Calculated properties

Pd7Cu (Fm-3m) by PET-OMat-S (machine-learned potential) → longitudinal sound velocity vl (polycrystalline) 4.227 km s⁻¹, vt (polycrystal) 1.852 km s⁻¹, elastic Debye temperature θD 252.9 K
TaNi6Sn (P4/mmm), +2% biaxial strain in the (110) plane by PET-OMat-S (machine-learned potential) → E_strain 10.21 meV atom⁻¹, average of the two in-plane principal stresses (tension taken as positive) 6.257 GPa
CaLa2SnO (P4/mmm) by r2SCAN+rVV10 → ΔHf -1.70 eV atom⁻¹
Cd4Co (I4/m), +2.25% biaxial strain in the (001) plane by vdW-DF3-opt2 (remark: doubtful) → N(E) within ~0.2 eV of EF 0.479 states/eV per atom, E_strain -3.061 meV atom⁻¹, average of the two in-plane principal stresses (tension taken as positive) -1.071 GPa
LaFe2Ge2 (I4/mmm) by DFT (r2SCAN) → N(E) within ~0.2 eV of EF 0.693 states/eV per atom
L12 MnPt3, +2% biaxial strain in the (111) plane by hybrid DFT (HSE06) → theoretical electronic band gap 0.00 eV
Y2Sc2InN5 (R3m) by DFT-PBEsol → elastic stiffness coefficient c13 96.38 GPa, elastic stiffness coefficient c33 358.5 GPa, elastic stiffness coefficient c44 105.0 GPa, Poisson's ratio (Hill) 0.240, longitudinal sound velocity vl (polycrystalline) 7.596 km s⁻¹, vt (polycrystal) 4.441 km s⁻¹
LiCaScF6 (P-6) by hybrid DFT (HSE06) → elastic stiffness coefficient c13 66.05 GPa, elastic stiffness coefficient c33 155.9 GPa, elastic stiffness coefficient c44 52.17 GPa, Poisson's ratio (Hill) 0.302, longitudinal sound velocity vl (polycrystalline) 6.504 km s⁻¹, vt (polycrystal) 3.464 km s⁻¹
spinel MgV2O4, -0.8% uniaxial strain along [001] by PBEsol+SOC (remark: not the ground state) → theoretical electronic band gap 0.00 eV
Pt5AlSn (P4/mmm) by hybrid DFT (HSE06) → N(E) within ~0.2 eV of EF 0.320 states/eV per atom, modulus of rigidity (Hill average) 75.92 GPa, Young's modulus (Voigt–Reuss–Hill average) 202.3 GPa, elastic stiffness coefficient c11 263.8 GPa, elastic stiffness coefficient c12 170.2 GPa, elastic stiffness coefficient c13 168.1 GPa
NaGaO2 (R3m) by hybrid DFT (HSE06) → atomic volume 10.4 Å^3/atom [measured: NaGaO2 (Pna21): volume 13.12 Å³/atom (diffraction)]
KCaClBr2 (Cmcm) by GW (G₀W₀@HSE06) → theoretical electronic band gap 7.51 eV
BaIn2P2 (R-3m) by TASK → me* 0.13 m0
KRbCrH5 (Pmmm) by DFT-PBEsol (remark: not the ground state; doubtful) → hole eff. mass (directional harmonic avg.) 6.647 m0
Cu3Al (Imm2) by DFT-PBEsol → lowest ω_opt(Γ) (< 0 if imaginary) 102.6 cm⁻¹
W2IrPt (P4/mmm) by DFT-PBEsol → longitudinal sound velocity vl (polycrystalline) 5.321 km s⁻¹, vt (polycrystal) 3.001 km s⁻¹, elastic Debye temperature θD 403.9 K